| Crystal | Symmetry | Case | Functional | Remark | Result | experiment |
|---|---|---|---|---|---|---|
| Tb$_{2}$PbTe | No. 166 | temperature: 300 | Boltzmann equation in r2SCAN | without scattering by electrons; metallic, and in good metals electrons carry most of the heat; the lattice part leaves out scattering by electrons, so may be too high | mean lattice thermal conductivity at 300 K by the Boltzmann equation in r2SCAN 9.86 W/(m K); lattice thermal conductivity in r2SCAN at 300 K in the worst direction 9.35 W/(m K); ratio of the best direction's lattice thermal conductivity to the worst's at 300 K by the Boltzmann equation in r2SCAN 1.08 | - |
| Pr$_{2}$AgSi$_{3}$ | No. 44 | - | DFT (r2SCAN) | - | volume 21.7 Å³/atom | - |
| MgP$_{2}$ (100) surface | No. 33 | - | DFT (r2SCAN) | - | ionization energy 4.63 eV | - |
| Tl$_{2}$Ni$_{3}$F$_{8}$ | No. 12 | - | r2SCAN+U | - | shear modulus 13 GPa; Young's modulus 35 GPa | - |
| CuZr$_{2}$S$_{4}$ | No. 227 | - | DFT (r2SCAN) | - | density 4.41 g/cm³; energy above competing phases -1 meV/atom; cohesive energy 5.42 eV/atom; states at Fermi level 0.40 per eV per atom | - |
| SrSb3 | C2/m | - | DFT (r2SCAN) | - | calculated band gap 0.00 eV | - |
| sinoite (disilicon dinitride oxide) | - | - | DFT (r2SCAN) | - | static dielectric constant 5.9 | static permittivity = 6.17 (dielectric measurement at 1 MHz) |
| BaYCuTe$_{3}$ | No. 63 | - | HSE06 with spin-orbit coupling where it matters, over all directions | - | mean electron effective mass 0.46 m_e | - |
| CdGaAsS | No. 31 | - | r2SCAN+rVV10 | - | bulk modulus 68 GPa | - |
| Mg$_{2}$SeS | No. 115 | - | DD-RSH-CAM with spin-orbit coupling | - | calculated band gap 4.68 eV | - |
| chalcopyrite-type zinc tin diphosphide | - | - | AMSET without the carriers' screening of phonons (r2SCAN's bands fitted to HSE06's, with spin-orbit coupling) | - | mobility of holes at 600 K by AMSET 86 cm²/(V s); peak power factor with holes at 600 K by AMSET 53.2 μW/(cm K²); Seebeck coefficient with 10¹⁹ holes per cm³ at 600 K by AMSET 420 μV/K; peak figure of merit with holes at 600 K for an assumed lattice 1.32; mobility of holes at 600 K by AMSET along the second-best axis 86 cm²/(V s); rate at which polar phonons scatter holes in the pure crystal at 600 K 38.0 per ps | - |
| NaInSn2 | P212121 | - | r2SCAN+rVV10 | - | volume 29.5 Å³/atom | - |
| Na2MnGeO4 | Pc | (100) surface | r2SCAN+U | - | surface energy 0.93 J/m2 | - |
| Ba2RhAg | P63/mmc | - | vdW-DF3-opt2 | - | density 5.43 g/cm³; energy above competing phases 83 meV/atom; states at Fermi level 0.27 per eV per atom | - |
| AgOF | No. 2 | - | DFT (r2SCAN) | - | volume 15.0 Å³/atom | - |
| BiIn$_{3}$S$_{6}$ | No. 11 | - | hybrid DFT (HSE06) | - | calculated band gap 2.67 eV | - |
| Ti$_{4}$O$_{3}$N | No. 221 | - | Meep, on r2SCAN | - | contrast of the mask's dense lines 100 %; mask's difference in best focus between two pitches 13.8 nm | - |
| HfNi5 | F-43m | - | OFR2 | - | net magnetic moment 0.00 μB/atom | - |
| PbCu2SiS4 | P3221 | - | DFT (r2SCAN) | - | density 5.09 g/cm³; energy above competing phases 17 meV/atom; cohesive energy 3.97 eV/atom | PbCu2SiS4 (α, trigonal): density = 5.0664 g/cm³ (calculated from X-ray cell) |
| Ti$_{2}$TaC (100) surface | No. 12 | - | DFT (r2SCAN) | - | work function 3.91 eV | - |
| Mg$_{3}$NiO$_{4}$ | No. 221 | - | hybrid DFT (HSE06) | - | formation energy -2.48 eV/atom | - |
| AgInSeS | I212121 | - | r2SCAN+rVV10 | - | volume 25.8 Å³/atom | - |
| A15 Mo$_{3}$Ga (111) surface | - | - | DFT (r2SCAN) | - | work function 4.11 eV | - |
| Li$_{4}$BaPd$_{2}$ | No. 136 | - | linear response in r2SCAN | - | electron-phonon coupling λ 0.26 | - |
| CaBi$_{4}$O$_{9}$ | No. 13 | - | hybrid DFT (HSE06) | - | volume 14.8 Å³/atom | - |
| YNbSi | No. 129 | - | DFT (PBEsol) | - | bulk modulus 110 GPa | - |
| VNi (001) surface | No. 123 | no spin | DFT (r2SCAN) | - | surface energy 2.97 J/m2 | - |
| Ti4CN3 | R-3m | - | G₀W₀@r2SCAN | - | lifetime of electrons at 2 eV by G0W0 3.6 fs; inelastic mean free path of electrons at 2 eV by G0W0 0.8 nm; inelastic mean free path of electrons at 5 eV by G0W0 0.3 nm; lifetime of holes at 2 eV by G0W0 10.8 fs; inelastic mean free path of holes at 2 eV by G0W0 5.7 nm | - |
| MnFeAl | P4/nmm | - | r2SCAN+DMFT at 600 K with a fixed double counting, paramagnetic, with an assumed rate for phonons | - | paramagnet's resistivity at 600 K by DMFT 165 μΩ cm | - |
| ZnRe2O8 | P-3m1 | - | hybrid DFT (HSE06) | - | calculated band gap 5.46 eV | - |
| RbNaTe | P4/nmm | - | phonons at Γ and the response to a field (r2SCAN+rVV10) | - | static permittivity, as AMSET was given it 7.3; polar phonon's effective energy 16 meV | - |
| CaAu$_{6}$Si$_{2}$ | No. 166 | - | r2SCAN, with independent particles | - | film's extinction coefficient k at 193 nm 1.55; film's refractive index n at 193 nm 1.39 | - |